Ga2AlN3 (F222)
functional: GGA-PBEsol
volume: 11 Å³ per atom

TiCr2Pt9 (P4/mmm)
functional: r²SCAN
net moment: 0.5 μB per atom

WAs (P4/nmm)
functional: r²SCAN
density: 13.67 g/cm³
mean distance to the nearest neighbour: 2.562 Å
lattice constant a: 3.270 Å
lattice constant c: 5.879 Å
mean distance from the As site to its 14 nearest neighbours: 2.923 Å

PbGeP2 (I-42d)
functional: LAK
calculated band gap: 0.3 eV

Mg3Hg2SeTe4 (R3m), (0001) biaxial strain, ε = +2%
functional: HSE06
calculated smallest direct gap: 1.132 eV
energy relative to the unstrained cell: 6.113 meV/atom
mean in-plane stress, positive in tension: 1.472 GPa

Ag3AsO4 (R3c), -1% uniaxial strain along [11-20]
functional: CAM-B3LYP
calculated smallest direct gap: 4.617 eV
observed: Ag3AsO4 (P-43n): optical gap = 1.55 eV (from a Tauc plot for direct transitions, at an unstated temperature, by diffuse reflectance, on a powder)

SnC6Si (Amm2)
functional: r²SCAN+rVV10
longest distance from Sn to its first shell of neighbours: 2.214 Å

Hg2Zn5S7 (I-4m2)
functional: HSE06
calculated smallest direct gap: 1.744 eV
hole mass (harmonic mean over directions): 0.512 m_e

RhAl3 (P6_3/mmc)
functional: GGA-PBEsol
bulk modulus: 145 GPa

LuScNi2Ga4 (Amm2)
functional: GGA-PBEsol
density of states within about 0.2 eV of the Fermi level: 0.377 states/eV per atom

Sc2Ni2Zn (Immm)
functional: PET-OMat-S (machine-learned potential)
shear modulus (Hill average): 35.69 GPa
Young's modulus (Hill average): 96.04 GPa
Poisson's ratio (Hill average): 0.345
longitudinal speed of sound in a polycrystal: 5.168 km/s
transverse speed of sound in a polycrystal: 2.511 km/s
elastic Debye temperature: 333.4 K

Ni4Au3 (I4/mmm), without spin polarization
functional: WC
remark: doubtful: it includes the strain energy of another functional's geometry
energy relative to the ferromagnetic start: 15.81 meV per Ni atom

TaNb3Ni8Cu4 (Fmm2), under 5 GPa pressure
functional: r²SCAN
lattice constant a: 8.540 Å
lattice constant b: 10.34 Å
lattice constant c: 8.777 Å
density: 10.14 g/cm³
mean distance to the nearest neighbour: 2.479 Å
shortest distance from Ni to its first shell of neighbours: 2.462 Å

Sr2CaB6O12 (R-3), keeping the Ba2CaB6O12 lattice
functional: GGA-PBEsol
hole mass (harmonic mean over directions): 2.786 m_e
median energy of the optical transitions: 10.61 eV

SrLiSeF (P4/nmm)
functional: mTASK
remark: doubtful
hole mass (harmonic mean over directions): 0.955 m_e

WMo8 (I4/mmm)
functional: GGA-PBEsol
density of states within about 0.2 eV of the Fermi level: 0.607 states/eV per atom
shear modulus (Hill average): 130.9 GPa
Young's modulus (Hill average): 340.7 GPa
elastic constant C11: 504.9 GPa
elastic constant C12: 172.1 GPa
elastic constant C13: 178.0 GPa

A15 V3Au
functional: r²SCAN
lattice constant a: 4.845 Å
density: 10.22 g/cm³
mean distance to the nearest neighbour: 2.494 Å
shortest distance from Au to its first shell of neighbours: 2.708 Å
longest distance from Au to its first shell of neighbours: 2.708 Å
observed: a = 4.88 Å (A15)

TaNi3 (Pmmn), -1% uniaxial deformation along [100]
functional: SevenNet-l3i5 (machine-learned potential)
energy relative to the unstrained cell: 0.761 meV/atom
uniaxial stress, positive in tension: -1.943 GPa

CsRbMgCrH6 (P3m1), spins alternating (0001) planes
functional: HSE06
remark: doubtful: it includes the strain energy of another functional's geometry
energy relative to the ferromagnetic start: -1.36 meV per Cr atom

TiMo5 (P-3m1)
functional: RPA@r²SCAN
energy of formation: -0.1 eV per atom

Zr2W3TiC6 (P4mm), +2% biaxial strain in the (100) plane, other dimensions held
functional: r²SCAN
mean distance to the nearest neighbour: 2.204 Å
shortest distance from Zr to its first shell of neighbours: 2.261 Å
longest distance from Zr to its first shell of neighbours: 2.349 Å

RuCu2O2F4 (C2/m)
functional: LDA+U
calculated smallest direct gap: 0.691 eV

C10H20N6NiO8S2 (P-1), under 1 GPa pressure
functional: LDA
calculated smallest direct gap: 1.322 eV

Ir2PtNi (I-4m2)
functional: vdW-DF2
remark: doubtful: the average over energy may be far from the value at the Fermi level itself, and can even change the other way
density of states within about 0.2 eV of the Fermi level: 1.192 states/eV per atom

V2Mn3CoSn2 (R3m)
functional: LDA
remark: doubtful: it includes the strain energy of another functional's geometry
energy of formation: 0.0 eV per atom

Ru2IrO6 (P-3m1)
functional: r²SCAN
volume: 9 Å³ per atom

quadruple perovskite YCr4Cu3O12
functional: r²SCAN+rVV10
remark: doubtful
density of states within about 0.4 eV of the Fermi level: 0.347 states/eV per atom
spin polarisation near the Fermi level: 60.76 %
largest spin moment on one atom: 1.967 μB

C6H18Cl4P2Si (P21/c), at 2 GPa
functional: r²SCAN+D3(BJ)
remark: doubtful
hole mass (harmonic mean over directions): 2.202 m_e

Pb2ZnMoO6 (I4/m)
functional: WC
calculated smallest direct gap: 2.039 eV

zinc sulphide (ZnS) (P3m1)
functional: MACE-MPA-0 (machine-learned potential)
energy of formation: -0.8 eV per atom
observed: ZnS (phase not stated): formation enthalpy = -205.6 kJ/mol (298 K)

Ti3Ta5 (P4/mmm)
functional: BLYP
density of states within about 0.2 eV of the Fermi level: 1.905 states/eV per atom

Ge2H6Zn (P2_1/c)
functional: HSE06+D3
volume: 14 Å³ per atom